Calculated properties

rVV10 gives Ga2NP in P-3m1, #164 (at 1.5 GPa) a cell volume per atom of 17 Å³/atom.
DFT-PBE predicts that V2TaNbO8 in Immm, #71 (+1.6% uniaxial strain along [001], other dimensions held) has a DOS within ~0.4 eV of E_F of 0.510 states/eV per atom, a spin polarisation near the Fermi level of 87.94 %, a highest spin moment of any atom of 1.693 Bohr magnetons, an E_strain of 2.751 meV per atom and an applied uniaxial stress (σ > 0 for tension) of 5.294 GPa.
DFT-HSE06 predicts that Ca3GeS in Pm-3m, #221 has a calculated lowest direct band-gap energy E_dir of 0.539 eV.
SCAN gives TiRuNbN3 in P3m1, #156 a DOS within ~0.2 eV of E_F of 0.310 states/eV per atom.
DFT-PBE gives vanadium(III) oxyfluoride in P21/c, #14 a net spin moment of 0.7 μB per atom.
In experiments on InTe (Fm-3m) at ambient pressure, the volume is 29.22 Å³/atom (diffraction). PBEsol+D3 predicts that rock-salt indium(II) telluride (at 2 GPa) has a cell volume per atom of 27 Å³/atom.
In the lab, Ru2FeSn (Fm-3m) shows an ordered moment of 3.16 μB (for Fe, 15 K, neutron powder diffraction). DFT-r2SCAN predicts that L21 Ru2FeSn has a DOS within ~0.2 eV of E_F of 0.448 states/eV per atom, an average Fermi velocity of 4.648 10⁵ m/s, a spin polarisation near the Fermi level of 21.11 % and a highest spin moment of any atom of 3.293 Bohr magnetons.
When CdO (Fm-3m) is measured, the bulk modulus is 140 GPa. DFT-PBEsol predicts that CdO in F-43m has a bulk modulus B of 105 GPa.